r²SCAN predicts that Li2VNbO6 [R-3] has a formation energy of -2.57 eV per atom.
r²SCAN predicts that SrHfRu2Si2 [P4mm] (remark: doubtful: it includes the strain energy of another functional's geometry) has a formation energy of -0.58 eV per atom.
SevenNet-l3i5 (machine-learned potential) gives GeZnO2 [P3m1] (remark: doubtful: it relaxed to a cell whose proportions differ from the given one's by over 8%) a formation energy of -1.03 eV per atom.
LDA predicts that NbW3Se8 [Imm2] (remark: doubtful: it includes the strain energy of another functional's geometry) has a formation energy of -0.64 eV per atom.
rev-vdW-DF2 gives Li2PbSnS5 [P3m1] a formation energy of -0.65 eV per atom.
PBE predicts that monoclinic KO3Cl [P21/m] (remark: doubtful: it includes the strain energy of another functional's geometry) has a formation energy of -0.73 eV per atom. Experiment gives it a formation enthalpy of -397.7 kJ/mol, or -0.8244 eV/atom (298.15 K, National Bureau of Standards evaluation of thermochemical measurements).
PBE gives ordered Ga0.5Al0.5P [Cm] a formation energy of -0.53 eV per atom.
LAK gives Sn3ZnO4 [Cmmm] (remark: doubtful: it includes the strain energy of another functional's geometry) a formation energy of -0.89 eV per atom.
PBE gives Zn6S4SeTe [P3m1] a formation energy of -0.74 eV per atom.
PBEsol predicts that TaGaB4 [Pmmm] (remark: doubtful: it includes the strain energy of another functional's geometry) has a formation energy of -0.06 eV per atom.
PBEsol predicts that Y3Sc3InN7 [R3m] has a formation energy of -1.64 eV per atom.
LDA predicts that willemite-II Si3N4 [I-43d] has a formation energy of -1.42 eV per atom. Experimentally, Si3N4 (β, P63) has a formation enthalpy of -852 kJ/mol.
PBE gives WMn2Sn [Fm-3m] a formation energy of 0.15 eV per atom.
PBE gives MoVB2 [I41md] a formation energy of -0.70 eV per atom.
PBEsol predicts that In2B2N3P [Amm2] has a formation energy of 0.16 eV per atom.
PBEsol gives Ti3W9Al4 [C2] (remark: doubtful: it includes the strain energy of another functional's geometry) a formation energy of -0.12 eV per atom.
PBEsol gives Cs2LiVS4 [Fddd] a formation energy of -1.23 eV per atom.
rSCAN predicts that In4AlPAs4 [I4mm] (remark: doubtful: it includes the strain energy of another functional's geometry) has a formation energy of -0.14 eV per atom.
r²SCAN gives Mg2Zn2S3Se [P3m1] a formation energy of -1.28 eV per atom.
r2SCAN+rVV10 gives GeSSe [P-3m1] (remark: doubtful: it includes the strain energy of another functional's geometry) a formation energy of -0.24 eV per atom.
rSCAN gives Cd4MgSe5 [I-4m2] a formation energy of -0.89 eV per atom.
SevenNet-l3i5 (machine-learned potential) gives YGaO3 [P63/mmc] a formation energy of -2.70 eV per atom.
LDA predicts that SnPb4Ge5 [I-4] (remark: doubtful: it includes the strain energy of another functional's geometry) has a formation energy of 0.22 eV per atom.
PBE+D3(BJ) gives Pt5SSe5Te4 [P3m1] a formation energy of -0.37 eV per atom.